First-principles data

| crystal | space group | case | observed | theory | result |
|---|---|---|---|---|---|
| CaNb5In4 | P4/mmm | spin-orbit: if heavy | - | anisotropic Eliashberg theory in r²SCAN | anisotropic Migdal–Eliashberg critical temperature Tc (r²SCAN, SOC-corrected where applicable) 3.8 K |
| BaSnF6 | R-3 | - | - | r²SCAN | net spin moment 0.00 Bohr magnetons per atom |
| GeO2 | I-43m | - | GeO2 (rutile-type, P42/mnm): highest zone-centre phonon = 873 cm⁻¹ (300 K, micro-Raman spectroscopy) | a learned potential, harmonic, on a structure that the potential relaxed and DFT didn't | frequency of the softest zone-centre optic mode with a machine-learning interatomic potential (negative when imaginary) 81 cm-1; highest Γ-point phonon frequency without LO-TO splitting (machine-learning potential) 995 cm-1; lowest vibrational wavenumber among modes that double the unit cell (machine-learned force field, negative when imaginary) 48 cm-1; imaginary soft-mode frequency from an ML potential (most negative value, 0 if none) 0 cm-1; highest phonon frequency from a machine-learned interatomic potential 1002 cm-1; mean phonon frequency ⟨ω⟩ (MLIP) 443 cm-1 |
| NF3 | P63 | (11-22) surface | - | r²SCAN+rVV10 | surface energy 0.09 J m⁻² |
| BaLaGe6 | P-6m2 | - | - | r²SCAN | volume per atom 23.7 Å^3/atom |
| Mg2AuGa8 | P4/mmm | - | - | r²SCAN | volume per atom 18.2 Å^3/atom |
| HgZn5Si6As12 | I-4 | gap: own, wavelength: 800, thickness: 500 | - | r²SCAN with independent particles and r²SCANh's gap, at long wavelengths | static refractive index in the independent-particle approximation 3.26; Δn(ω→0) in the IPA 0.009 |
| AgInTeSe | I212121 | temperature: 900, bands: hse06, carriers: holes, doping: 19 | - | perturbation theory (r²SCAN) | ε∞ used in AMSET 9.2 |
| MgZn2As2 | P-3m1 | temperature: 300 | - | r²SCAN | largest principal value of the r2SCAN BTE lattice thermal conductivity tensor at room temperature 2.87 W/(m K); Tr(κL)/3 of the isotopically pure material at room temperature (BTE, r2SCAN functional) 2.54 W/(m K); four-phonon scattering fraction for heat-carrying modes at room temperature from the Boltzmann transport equation with r2SCAN 10.1 %; MFP below which phonons contribute 50% of κ_lat at room temperature (r²SCAN, BTE) 12.3 nm; aa component of the lattice thermal conductivity tensor at room temperature (BTE with r2SCAN force constants) 2.87 W/(m K); lattice thermal cond. κ_latt ∥ b (T = 300 K, r2SCAN, Boltzmann eq.) 2.87 W/(m K) |
| Cs2SnGe | P-42c | temperature: 300 | - | r²SCAN | largest principal value of the r2SCAN BTE lattice thermal conductivity tensor at room temperature 0.27 W/(m K); Tr(κL)/3 of the isotopically pure material at room temperature (BTE, r2SCAN functional) 0.25 W/(m K); four-phonon scattering fraction for heat-carrying modes at room temperature from the Boltzmann transport equation with r2SCAN 8.0 %; MFP below which phonons contribute 50% of κ_lat at room temperature (r²SCAN, BTE) 18.7 nm; aa component of the lattice thermal conductivity tensor at room temperature (BTE with r2SCAN force constants) 0.24 W/(m K); lattice thermal cond. κ_latt ∥ b (T = 300 K, r2SCAN, Boltzmann eq.) 0.24 W/(m K) |
| TlBiW2O8 | I-4 | - | - | r²SCAN+rVV10 | net spin moment 0.00 Bohr magnetons per atom |
| Sc3HfN4 | Pm-3m | - | - | GGA-PBEsol | shear modulus G 183 GPa; Young's modulus of elasticity 436 GPa |
| YGa2Al2 | I4/mmm | - | - | r²SCAN | volume per atom 18.8 Å^3/atom |
| Na2CrO2 | P-3m1 | - | - | r²SCAN | formation energy from the elements -1.75 eV atom⁻¹ |
| Na2LiTaNb2O6 | P3m1 | (11-20) facet | - | r²SCAN | surface energy 2.10 J m⁻² |
| Tl2PdAs4Se6S2 | P-1 | - | - | r²SCAN+rVV10 | theoretical density 5.82 g/cm^3; energy relative to competing phases 25 meV per atom; atomization energy per atom 3.16 eV atom⁻¹ |
| ZnPt2Te2 | R-3m | - | - | r²SCAN+D4 | formation energy from the elements -0.19 eV atom⁻¹ |
| Cs2SnBr2Cl4 | I4/mmm | - | - | r²SCAN | calculated band gap 2.53 eV |
| BaMgBiH | P4/nmm | (102) facet | - | r²SCAN | E_vac − E_VBM 3.70 eV |
| NbWC2 | P-6m2 | - | - | r²SCAN | formation energy from the elements -0.18 eV atom⁻¹ |
| Hf2CoRhSb2 | I-42d | - | - | r²SCAN | formation energy from the elements -0.86 eV atom⁻¹ |
| Ti9Sn4O26 | C2/m | - | - | B3LYP, of the electrons alone, at long wavelengths | refractive index 2.166; linear birefringence 0.428 |
| MoRu3Os4 | P-6m2 | - | - | time-dependent r²SCAN | TDDFT principal electron energy-loss peak position 30.2 eV |
| YSc(BO3)2 | R-3 | - | - | r²SCAN | K0 161 GPa |
| CsFeO2 | I-42d | - | CsFeO2 (Pbca): ordered moment = 3.9 μB (for Fe, neutron powder diffraction) | r²SCAN+U | site magnetic moment (max.) 3.67 μB; spontaneous magnetization 0.00 T; E(lowest non-FM order) − E(FM) -344 meV per magnetic atom |
| Ga2GeSe | I-42d | - | - | r²SCAN+rVV10 | formation energy from the elements -0.34 eV atom⁻¹ |
| PbCu2O2 | C2/c | - | - | r²SCAN+U | formation energy from the elements -0.87 eV atom⁻¹ |
| LaAsSe | Pnma | - | - | r²SCAN+rVV10 | theoretical density 6.36 g/cm^3; energy relative to competing phases 13 meV per atom; atomization energy per atom 5.13 eV atom⁻¹; density of states at the Fermi level 0.00 per eV per atom |
| CuB6Se2 | C2/c | - | - | r²SCAN | shear modulus G 53 GPa; Young's modulus of elasticity 132 GPa |
| SrCu2O4 | Ibam | - | - | r²SCAN+U | theoretical density 4.81 g/cm^3; energy relative to competing phases 9 meV per atom |
| Pt3Si4 | Pnma | - | - | r²SCAN | theoretical density 10.47 g/cm^3; energy relative to competing phases 111 meV per atom; atomization energy per atom 5.58 eV atom⁻¹; density of states at the Fermi level 0.22 per eV per atom |
| BaPd2P2 | I4/mmm | - | - | r²SCAN | net spin moment 0.00 Bohr magnetons per atom |